First-principles data

Crystal  Space group  System  Theory  Volume [Å³ per atom]  observed
NH4FeS2  #12  -  r2SCAN+rVV10  12.3  -
Na2MgSnSe4  C2/c  -  r2SCAN+rVV10  23.1  -
Cs2CeI4Cl2  #139  -  r2SCAN+rVV10  41.7  -
MgH2  #61  -  r²SCAN  8.9  MgH2 (P42/mnm): volume 10.27 Å³/atom (diffraction)
AgMnSnS4  Imma  -  r²SCAN  21.0  -
Pb2PdGe2O7  C2/c  -  r²SCAN  15.6  -
Ge2MoCl7  #143  -  r2SCAN+D4  28.8  -
LaNiSi2  #63  -  r²SCAN  18.0  -
KPbCl5  #107  -  r²SCAN  58.5  -
Sr2CaMgSi2  #49  -  r²SCAN  28.6  -
Cs2Hg3Sn2  #215  -  PBE  44.0  -
Ba2BiInSe5  Cmc21  -  PBE  31.5  volume 30.29 Å³/atom (293 K, diffraction)
SnSeS  #186  -  r2SCAN+rVV10  24.8  -
LaBe2P2  #139  -  r²SCAN  16.1  -
Ba3FeTe4Br  #140  -  PBE  36.0  -
Rb3LiBe4As4  #8  -  r2SCAN+rVV10  24.7  -
Sc2Rh3Sn3  #193  -  PBE  19.5  -
La2HgBi4  I-4m2  no spin  r²SCAN  32.4  -
CuGaGe2N4  #7  -  r²SCAN  11.2  -
AuSn2  #225  -  r²SCAN  25.3  AuSn2 (Pbca): volume 23.72 Å³/atom (diffraction)
(CH3OCl)(HCl)  #4  -  r2SCAN+D4  13.6  -
Cs2AgAsI6  #225  -  r²SCAN  40.7  -
LiAgCl2  #186  -  r2SCAN+rVV10  18.8  -
P2NH3I4  P1  -  r2SCAN+D4  27.3  -
TlBSe2S  #9  -  vdW-DF-cx  22.3  -
ordered BiI1.5Cl1.5  #15  -  LDA  35.5  -
Cs2K3TlO4  #11  -  r²SCAN  23.0  -
LiHoPtSn  #216  -  PBE  18.9  -
Ra3CoO5  #140  -  r2SCAN+U  18.6  -
CrO  #131  -  r²SCAN  11.5  -
ZnO  Pm-3n  -  r2SCANh  14.4  ZnO (P63mc): volume 11.90 Å³/atom (298 K, diffraction)
Ba2FeTiO6  #139  -  r²SCAN  12.7  -